TaSi in #65 by DFT (PBE) => density 10.96 g/cm³, mean distance to the nearest neighbour 2.597 Å, lattice constant a 3.566 Å, lattice constant b 4.700 Å, lattice constant c 3.777 Å, mean distance from the Ta site to its 12 nearest neighbours 2.854 Å
Au3Ge in #225 by r2SCAN meta-GGA => density 15.42 g/cm³, mean distance to the nearest neighbour 2.852 Å, lattice constant a 6.587 Å, mean distance from the Ge site to its 8 nearest neighbours 2.852 Å
InTlK2 in #216, uniaxial strain ε = -1.6% along [110] by DFT (PBE) => density 4.808 g/cm³, mean distance to the nearest neighbour 3.509 Å, shortest distance from K to its first shell of neighbours 3.531 Å, longest distance from K to its first shell of neighbours 3.561 Å, mean transverse strain 0.625 %
Ag2Al3 in P-3m1 by DFT (PBE) => density 5.404 g/cm³, mean distance to the nearest neighbour 2.615 Å, lattice constant a 4.396 Å, lattice constant c 5.448 Å, mean distance from the Ag site to its 11 nearest neighbours 2.837 Å
NiFe7 in #229, uniaxial strain ε = -1.5% along [110] by DFT (PBE) => density 8.127 g/cm³, mean distance to the nearest neighbour 2.450 Å, shortest distance from Fe to its first shell of neighbours 2.450 Å, longest distance from Fe to its first shell of neighbours 2.474 Å, mean transverse strain 0.450 %
Sn2PbC3 in #156 by DFT (PBEsol) => density 7.973 g/cm³, mean distance to the nearest neighbour 2.190 Å, lattice constant a 3.612 Å, lattice constant c 8.862 Å, mean distance from the Sn site to its 4 nearest neighbours 2.194 Å
CdPbS2 in #123 by DFT (PBEsol) => density 7.000 g/cm³, mean distance to the nearest neighbour 2.828 Å, lattice constant a 4.011 Å, lattice constant c 5.657 Å, mean distance from the Pb site to its 6 nearest neighbours 2.834 Å
Nb2CaSe6 in #136 by DFT (PBE) => density 4.744 g/cm³, mean distance to the nearest neighbour 2.550 Å, lattice constant a 6.505 Å, lattice constant c 11.58 Å, mean distance from the Ca site to its 6 nearest neighbours 2.935 Å
Cu3Au-type Zn3Ti, uniaxial strain ε = -1% along [110] by DFT (PBEsol) => density 7.095 g/cm³, mean distance to the nearest neighbour 2.698 Å, shortest distance from Zn to its first shell of neighbours 2.698 Å, longest distance from Zn to its first shell of neighbours 2.733 Å, mean transverse strain 0.386 %
PtAu in #123 by DFT (PBEsol) => density 20.41 g/cm³, mean distance to the nearest neighbour 2.799 Å, lattice constant a 2.799 Å, lattice constant c 4.071 Å, mean distance from the Pt site to its 12 nearest neighbours 2.826 Å
B1 neodymium monosulfide, uniaxial strain ε = +1.2% along [001] by DFT (PBE) => density 5.993 g/cm³, mean distance to the nearest neighbour 2.889 Å, shortest distance from Nd to its first shell of neighbours 2.889 Å, longest distance from Nd to its first shell of neighbours 2.926 Å, mean transverse strain -0.083 % [measured: unstrained NdS (cubic, Fm-3m): density 6.36 g/cm³ (theoretical density)]
CTe3Se in #8 by rev-vdW-DF2 => density 6.144 g/cm³, mean distance to the nearest neighbour 2.423 Å, lattice constant a 13.58 Å, lattice constant b 3.581 Å, lattice constant c 11.01 Å, β of the conventional cell 107.0 °
B2 PdMg by DFT (PBE) => density 6.697 g/cm³, mean distance to the nearest neighbour 2.761 Å, lattice constant a 3.188 Å, mean distance from the Pd site to its 8 nearest neighbours 2.761 Å [measured: a = 3.16 Å (diffraction)]
MgSnSeTe in Ima2 by r2SCAN meta-GGA => density 5.070 g/cm³, mean distance to the nearest neighbour 2.768 Å, lattice constant a 7.032 Å, lattice constant b 7.756 Å, lattice constant c 8.398 Å, mean distance from the Mg site to its 4 nearest neighbours 2.739 Å
AgAu in #221 by DFT (PBE) => density 14.07 g/cm³, mean distance to the nearest neighbour 2.859 Å, lattice constant a 3.301 Å, shortest distance from Au to another atom 2.859 Å
Ti3SnS8 in #81 by DFT (PBEsol) => density 2.905 g/cm³, mean distance to the nearest neighbour 2.275 Å, lattice constant a 5.452 Å, lattice constant c 9.976 Å, mean distance from the S site to its 2 nearest neighbours 2.300 Å
B6AlSb7 in #146 by DFT (PBE) => density 5.657 g/cm³, mean distance to the nearest neighbour 2.310 Å, lattice constant a 10.12 Å, lattice constant c 9.384 Å, mean distance from the B site to its 4 nearest neighbours 2.308 Å
Cu2H2OS in #6 by DFT (PBE) => density 4.207 g/cm³, mean distance to the nearest neighbour 1.489 Å, lattice constant a 4.276 Å, lattice constant b 3.757 Å, mean distance from the Cu site to its first shell of neighbours 2.139 Å
MgS in P63mc by DFT (PBEsol) => density 2.078 g/cm³, mean distance to the nearest neighbour 2.444 Å, lattice constant a 4.008 Å, lattice constant c 12.96 Å, mean distance from the Mg site to its 4 nearest neighbours 2.446 Å [measured: MgS (cubic, Fm-3m): density 2.68 g/cm³ (theoretical density)]
CrSi2 in Fm-3m by DFT (PBE) => density 3.936 g/cm³, mean distance to the nearest neighbour 2.456 Å, lattice constant a 5.673 Å, shortest distance from Cr to another atom 2.456 Å [measured: CrSi2 (C40, P6222): density 4910 kg/m³]
Ga7Mo in #225 by DFT (PBEsol) (remark: doubtful) => density 7.562 g/cm³
silver iodide in #216 by PBE+D3(BJ) => density 5.687 g/cm³, mean distance to the nearest neighbour 2.813 Å, lattice constant a 6.497 Å, shortest distance from Ag to another atom 2.813 Å [measured: density 5.69 g/cm³ (miersite, cubic, 298 K, X-ray cell volume), a = 6.47 Å (cF8)]
Sn2PdAu in #156 by r2SCAN meta-GGA => density 10.48 g/cm³, mean distance to the nearest neighbour 2.772 Å, lattice constant a 4.180 Å, lattice constant c 16.98 Å, mean distance from the Pd site to its 8 nearest neighbours 2.768 Å
NbSi5C5Sn in Pm by DFT (PBEsol) => density 4.207 g/cm³, mean distance to the nearest neighbour 1.909 Å, lattice constant a 5.342 Å, lattice constant b 3.085 Å, lattice constant c 9.891 Å, β of the conventional cell 93.81 °
SbO2 in Fm-3m by r2SCAN meta-GGA => density 7.125 g/cm³, mean distance to the nearest neighbour 2.266 Å, lattice constant a 5.234 Å, shortest distance from Sb to another atom 2.266 Å [measured: SbO2 (phase not stated): density 6.641 g/cm³ (powder, specific gravity, heated at 740-830 C for 21 h)]
B1 silicon carbide by DFT (PBEsol) => density 4.048 g/cm³, mean distance to the nearest neighbour 2.018 Å, lattice constant a 4.037 Å, shortest distance from Si to another atom 2.018 Å [measured: SiC (α (6H), P63mc): density 3.2 g/cm³]
cubic perovskite rubidium cadmium chloride by DFT (PBE) => density 3.454 g/cm³, mean distance to the nearest neighbour 2.853 Å, lattice constant a 5.269 Å, mean distance from the Rb site to its 12 nearest neighbours 3.726 Å
Ti3HfSi4 in #11 by DFT (PBEsol) => density 5.977 g/cm³, mean distance to the nearest neighbour 2.491 Å, lattice constant a 6.575 Å, lattice constant b 3.655 Å, lattice constant c 10.05 Å, β of the conventional cell 90.55 °
ScAuO2 in #166 by DFT (PBEsol) => density 8.363 g/cm³, mean distance to the nearest neighbour 2.049 Å, lattice constant a 3.221 Å, lattice constant c 18.16 Å, mean distance from the Sc site to its 6 nearest neighbours 2.110 Å
CrZrHfN3 in #156 by DFT (PBE) => density 9.287 g/cm³, mean distance to the nearest neighbour 2.184 Å, lattice constant a 3.175 Å, lattice constant c 7.452 Å, mean distance from the Cr site to its 6 nearest neighbours 2.132 Å
NiPtCoCu in #47 by DFT (PBEsol) => density 13.01 g/cm³, mean distance to the nearest neighbour 2.562 Å, lattice constant a 3.589 Å, lattice constant b 3.656 Å, lattice constant c 3.661 Å, mean distance from the Cu site to its 12 nearest neighbours 2.571 Å
CoZnAsCl in Cm by PBE+D3(BJ) (remark: not the ground state) => density 4.602 g/cm³, mean distance to the nearest neighbour 2.348 Å, lattice constant a 6.596 Å, lattice constant b 4.063 Å, lattice constant c 6.319 Å, β of the conventional cell 90.38 °